Simulation summary

Compound; Space group; Method; Volume [Å^3/atom]; expt.
Ca4InGa; C2/c; DFT-r2SCAN; 31.8; -
hexagonal FrEuO₂; No. 194; DFT-r2SCAN; 20.1; -
Rb2CePuS4; P2/m; r2SCAN+rVV10; 29.0; -
cubic NiPdAuSn; No. 216; DFT-r2SCAN; 15.7; -
trigonal CsNaTcI₆; No. 149; r2SCAN+rVV10; 46.6; -
monoclinic CsLuCuSe₃; No. 11; r2SCAN+rVV10; 28.9; -
Ag7Al3; C2/m; DFT-r2SCAN; 16.5; -
trigonal RbPaV₂O₈; No. 164; DFT-r2SCAN; 19.2; -
cubic CuCr₅Se₈; No. 216; DFT-r2SCAN; 20.6; -
paulmooreite (Pb₂As₂O₅); -; DFT-r2SCAN; 17.8; volume 17.26 Å³/atom (diffraction)
orthorhombic VCrP₂; No. 26; DFT-r2SCAN; 14.1; -
hexagonal Sc₂BiAs; No. 194; DFT-r2SCAN; 23.8; -
orthorhombic Dy₃Ag₄Sn₄; No. 71; DFT-r2SCAN; 23.0; -
Ti3ZnAl; Cmcm; DFT-r2SCAN; 16.1; -
tetragonal Ag₃FeO₄; No. 121; r2SCAN+U; 14.7; -
Ag2ScInSe4; I-4; r2SCAN+rVV10; 27.4; -
LaPd3Se4; Pm-3n; DFT-r2SCAN; 22.2; -
monoclinic C₁₃H₁₄ClN₃O₂; No. 4; r2SCAN+rVV10; 9.6; -
tetragonal NiRh₃In₄; No. 139; DFT-r2SCAN; 16.2; -
monoclinic Ba₂TiSe₅; No. 14; r2SCAN+rVV10; 28.7; -
tetragonal Rb₂PtCl₄; No. 123; r2SCAN+rVV10; 31.2; -
orthorhombic CuScSe₂; No. 62; DFT-r2SCAN; 20.8; -
orthorhombic PbIn₂S₄; No. 62; DFT-r2SCAN; 22.6; volume 22.13 Å³/atom (diffraction)
orthorhombic Mo₃Cr₅; No. 65; DFT-r2SCAN; 14.2; -